- α-cristobalite silicon(IV) oxide: AM05 volume 15 Å³/atom [experimental value: volume 14.40 Å³/atom (338 K, diffraction)]